First-principles data

K2TlBi3S6 (space group C2/m)
functional: r2SCAN
ΔE_f: -0.80 eV/atom

SiTe2 (space group P-3m1, no. 164), 2D sheet, 2 layers
functional: PBE+D3(BJ)
mean distance to the closest neighbouring atom: 2.710 Å
vertical distance between the top and bottom atoms: 9.827 Å
average interlayer spacing: 6.566 Å

HfFeGe (space group P-62m, no. 189)
functional: PBEsol
cell parameter a: 6.439 Å
c: 3.676 Å
mass per unit volume: 11.59 g cm⁻³
mean distance to the closest neighbouring atom: 2.512 Å
average distance d_avg from Ge to the 9 nearest atoms: 2.574 Å
experiment: a = 6.558, c = 3.721 Å (ZrNiAl type, X-ray diffraction)

wurtzite AlP, (10-10)-oriented surface, 16.6 Å film
functional: LDA
ionization potential (IP): 5.82 eV

orthorhombic Ta3N5, (001)-oriented surface, 10.2 Å film
functional: LDA
ionization potential (IP): 4.82 eV
experiment: Ta3N5 (orthorhombic, Cmcm): ionisation energy 6.2 eV (nanostructure, UPS)

PtNiSi2 (space group Pmn21), (100) surface, 5.2 Å film
functional: PBEsol
DOS within ~0.2 eV of E_F: 0.468 states/eV per atom

NbWMo2S8 (space group P3m1, no. 156)
functional: rev-vdW-DF2
DOS within ~0.4 eV of E_F: 0.186 states/eV per atom

Sc2GaAlSe6 (space group R3, no. 146)
functional: PBEsol
mean atomic volume: 22.3 A^3/atom

Ga4Se3S (space group P3m1, no. 156), N incorporated on the S sublattice, 1 in 4
functional: PBE+D3(BJ)
remark: doubtful
net μ_spin per cell: 0.223 μ_B
max. atomic spin moment m_s: 0.052 μ_B

ScSbSeTe2, Hg substituting for Sb in a sheet, 1 in 7
functional: PET-OMat-S (machine-learned potential)
substitution energy: 0.05 eV

MgZn4O5 (space group R3m, no. 160)
functional: MACE-MPA-0+D3(BJ) (machine-learned potential)
ΔE_f: -1.82 eV/atom

rocksalt TiN (space group Fm-3m, no. 225), (001)-oriented surface, 12.6 Å film
functional: PBE
remark: doubtful: it includes the strain energy of another functional's geometry
surface energy γ: 1.13 J m-2

Ni2PdSb4 (space group C2/m, no. 12), (001)-oriented surface, 5.3 Å film
functional: PBEsol
DOS within ~0.2 eV of E_F: 0.364 states/eV per atom

Hf3Se5S, 2D sheet
functional: PBEsol
remark: doubtful: the cell and its end members may not have kept one structure
enthalpy of mixing from the two-dimensional end members HfS2 and HfSe2 of the same structure type: -1.239 meV per atom

Cs2SnI6 double perovskite, (111)-oriented surface, 13.9 Å film
functional: revPBE+D3(BJ)
ionization potential (IP): 5.43 eV
experiment: Cs2SnI6 (Fm-3m): ionisation energy 5.94 eV (powder, 300 K, UPS)

Ga2SeS (space group R3m, no. 160), 2D sheet, 3 layers
functional: PBE+D3(BJ)
remark: doubtful
EA: 3.85 eV

CoFe (space group Cmmm, no. 65), (100)-oriented surface, 6.9 Å film
functional: PBEsol
WF: 4.17 eV

In2PBr (space group Pmn2_1, no. 31), Te incorporated on the Br sublattice, 1 in 8
functional: rVV10
theoretical E_LUMO − E_HOMO: 0.000 eV

BiSb3STe3Se2 (space group Cm, no. 8)
functional: PBE+D3(BJ)
mass per unit volume: 6.515 g cm⁻³
mean distance to the closest neighbouring atom: 2.746 Å
cell parameter a: 14.64 Å
b-axis length: 4.089 Å
c: 9.783 Å
β (conventional cell): 92.86 deg

Co3GaSnS2 (space group R-3m), Zn substituting for Ga, 1 in 4
functional: PBE
remark: doubtful: it includes the strain energy of another functional's geometry
substitution energy: 0.40 eV

HfTe2 (space group P-3m1, no. 164), 2D sheet, 3 layers
functional: PBE+D3(BJ)
mean distance to the closest neighbouring atom: 2.875 Å
vertical distance between the top and bottom atoms: 16.83 Å
average interlayer spacing: 6.613 Å

Al2AsSb (space group Pmm2, no. 25)
functional: PET-OMat-S (machine-learned potential)
Hill shear modulus: 33.28 GPa
VRH-averaged elastic modulus E: 83.40 GPa
isotropic Poisson ratio (VRH): 0.253
Vickers hardness (empirical model): 5.025 GPa
longitudinal sound speed in the polycrystalline material: 5.084 km/s
speed of sound (shear waves, polycrystal): 2.923 km/s

W3MoSi8 (space group P2/m, no. 10), Ge incorporated on the Si sublattice (site 4 of 4), 1 in 16
functional: PBEsol
remark: doubtful: it includes the strain energy of another functional's geometry
substitution energy: 0.76 eV

Cu2SnS3 (space group Cc, no. 9), (010)-oriented surface, 17.1 Å film
functional: HSE03
theoretical E_g^dir: 0.652 eV